Simulation summary

Calculations on α-quartz SiO2 (P3221) with PW91 (remark: doubtful: it includes the strain energy of another functional's geometry) yield a formation enthalpy of -2.64 eV/atom. Measurements on SiO2 (P3221) find a formation enthalpy of -910.94 kJ/mol, or -3.1471 eV/atom (alpha, 298 K).

With LDA, we obtain for WMoSe4 (Pmma) (remark: doubtful: it includes the strain energy of another functional's geometry) a formation enthalpy of -0.66 eV/atom.

With optB88-vdW, we obtain for NiAs-type PtSn (remark: doubtful: it includes the strain energy of another functional's geometry) a formation enthalpy of -0.42 eV/atom. In experiments on it, the formation enthalpy is -117.2 kJ/mol (298 K, direct calorimetry).

Calculations on molybdenum digermanide (Pnma) with MACE-MPA-0 (machine-learned potential) yield a formation enthalpy of -0.13 eV/atom.

With MACE-MPA-0 (machine-learned potential), we obtain for Mg$_{2}$SiGeO$_{6}$ (R3) a formation enthalpy of -2.57 eV/atom.

Calculations on a sheet of ordered HfSe$_{0.75}$S$_{1.25}$ (Cm) (1 layer thick) with PET-OMat-S (machine-learned potential) (remark: doubtful: it includes the strain energy of another functional's geometry) yield a formation enthalpy of -1.50 eV/atom.

With MACE-MPA-0 (machine-learned potential), we obtain for a sheet of Sn$_{2}$Ge$_{2}$Te$_{5}$Se$_{3}$ a formation enthalpy of -0.08 eV/atom.

With MACE-MPA-0 (machine-learned potential), we obtain for ordered Al$_{0.75}$Ga$_{0.25}$As (Cm) a formation enthalpy of -0.45 eV/atom.